| compound | symmetry | theory | remark | result | experiment |
|---|---|---|---|---|---|
| ordered MgSe0.8S0.2 | Immm | r2SCAN meta-GGA | - | lattice thermal conductivity along the a axis at 300 K from the Boltzmann transport equation with r2SCAN 6.34 W/mK; κL along b at 300 K (r2SCAN, phonon BTE) 5.60 W/mK; phonon thermal conductivity along the c axis at 300 K from r2SCAN Boltzmann transport calculations 5.13 W/mK; MFP below which phonons contribute 50% of κ_lat at 300 K (r²SCAN, BTE) 134.5 nm; directionally averaged lattice thermal conductivity κl at 300 K for a monoisotopic composition (Peierls–Boltzmann equation, r2SCAN) 5.77 W/mK; fractional four-phonon contribution to the inverse lifetime of heat-carrying phonons at 300 K from Boltzmann transport theory at the r2SCAN level 11.5 % | - |
| α-germanium selenide | Pnma | r²SCAN+rVV10 | - | lattice thermal conductivity along the a axis at 300 K from the Boltzmann transport equation with r2SCAN 1.40 W/mK; κL along b at 300 K (r2SCAN, phonon BTE) 9.00 W/mK; phonon thermal conductivity along the c axis at 300 K from r2SCAN Boltzmann transport calculations 3.64 W/mK; MFP below which phonons contribute 50% of κ_lat at 300 K (r²SCAN, BTE) 23.9 nm; directionally averaged lattice thermal conductivity κl at 300 K for a monoisotopic composition (Peierls–Boltzmann equation, r2SCAN) 4.93 W/mK; fractional four-phonon contribution to the inverse lifetime of heat-carrying phonons at 300 K from Boltzmann transport theory at the r2SCAN level 12.0 % | thermal conductivity 1.57 W/(m K) (polycrystal, 94% dense, 300 K, laser flash), thermal conductivity 1.8 W/(m K) (polycrystal, 300 K) |
| Ti3Ca2O8 | C2/m | r2SCAN meta-GGA | - | lattice thermal conductivity along the a axis at 300 K from the Boltzmann transport equation with r2SCAN 2.88 W/mK; κL along b at 300 K (r2SCAN, phonon BTE) 3.06 W/mK; phonon thermal conductivity along the c axis at 300 K from r2SCAN Boltzmann transport calculations 3.33 W/mK; MFP below which phonons contribute 50% of κ_lat at 300 K (r²SCAN, BTE) 16.3 nm; directionally averaged lattice thermal conductivity κl at 300 K for a monoisotopic composition (Peierls–Boltzmann equation, r2SCAN) 3.06 W/mK; fractional four-phonon contribution to the inverse lifetime of heat-carrying phonons at 300 K from Boltzmann transport theory at the r2SCAN level 21.0 % | - |
| β-magnesium orthosilicate | - | r2SCAN meta-GGA | - | lattice thermal conductivity along the a axis at 300 K from the Boltzmann transport equation with r2SCAN 24.45 W/mK; κL along b at 300 K (r2SCAN, phonon BTE) 18.58 W/mK; phonon thermal conductivity along the c axis at 300 K from r2SCAN Boltzmann transport calculations 17.80 W/mK; MFP below which phonons contribute 50% of κ_lat at 300 K (r²SCAN, BTE) 67.6 nm; directionally averaged lattice thermal conductivity κl at 300 K for a monoisotopic composition (Peierls–Boltzmann equation, r2SCAN) 20.68 W/mK; fractional four-phonon contribution to the inverse lifetime of heat-carrying phonons at 300 K from Boltzmann transport theory at the r2SCAN level 3.3 % | Mg2SiO4 (forsterite, Pnma): thermal conductivity 5.03 W/(m K) (293 K), thermal conductivity 5.12 W/(m K) |
| CaAl2O4 (monocalcium aluminate) | Cmcm | r2SCAN meta-GGA | - | lattice thermal conductivity along the a axis at 300 K from the Boltzmann transport equation with r2SCAN 7.22 W/mK; κL along b at 300 K (r2SCAN, phonon BTE) 3.37 W/mK; phonon thermal conductivity along the c axis at 300 K from r2SCAN Boltzmann transport calculations 5.03 W/mK; MFP below which phonons contribute 50% of κ_lat at 300 K (r²SCAN, BTE) 4.0 nm; directionally averaged lattice thermal conductivity κl at 300 K for a monoisotopic composition (Peierls–Boltzmann equation, r2SCAN) 5.21 W/mK; fractional four-phonon contribution to the inverse lifetime of heat-carrying phonons at 300 K from Boltzmann transport theory at the r2SCAN level 13.7 % | - |
| ferroelectric barium aluminate | - | r2SCAN meta-GGA | - | lattice thermal conductivity along the a axis at 300 K from the Boltzmann transport equation with r2SCAN 0.98 W/mK; κL along b at 300 K (r2SCAN, phonon BTE) 0.98 W/mK; phonon thermal conductivity along the c axis at 300 K from r2SCAN Boltzmann transport calculations 2.25 W/mK; MFP below which phonons contribute 50% of κ_lat at 300 K (r²SCAN, BTE) 1.0 nm; directionally averaged lattice thermal conductivity κl at 300 K for a monoisotopic composition (Peierls–Boltzmann equation, r2SCAN) 1.41 W/mK; fractional four-phonon contribution to the inverse lifetime of heat-carrying phonons at 300 K from Boltzmann transport theory at the r2SCAN level 18.0 % | - |
| AgTe2 | Pa-3 | r2SCAN meta-GGA | without scattering by electrons; metallic, and in good metals electrons carry most of the heat; the lattice part leaves out scattering by electrons, so may be too high | lattice thermal conductivity along the a axis at 300 K from the Boltzmann transport equation with r2SCAN 0.72 W/mK; κL along b at 300 K (r2SCAN, phonon BTE) 0.72 W/mK; phonon thermal conductivity along the c axis at 300 K from r2SCAN Boltzmann transport calculations 0.72 W/mK; directionally averaged lattice thermal conductivity κl at 300 K for a monoisotopic composition (Peierls–Boltzmann equation, r2SCAN) 0.72 W/mK; r2SCAN Boltzmann-transport lattice thermal conductivity κl along the best-conducting direction at 300 K 0.72 W/mK | - |
| AlGd3O | Pm-3m | r2SCAN meta-GGA | without scattering by electrons or spins; metallic, and in good metals electrons carry most of the heat; the lattice part leaves out scattering by electrons, so may be too high | lattice thermal conductivity along the a axis at 300 K from the Boltzmann transport equation with r2SCAN 7.31 W/mK; κL along b at 300 K (r2SCAN, phonon BTE) 7.31 W/mK; phonon thermal conductivity along the c axis at 300 K from r2SCAN Boltzmann transport calculations 7.31 W/mK; directionally averaged lattice thermal conductivity κl at 300 K for a monoisotopic composition (Peierls–Boltzmann equation, r2SCAN) 7.47 W/mK; r2SCAN Boltzmann-transport lattice thermal conductivity κl along the best-conducting direction at 300 K 7.31 W/mK | - |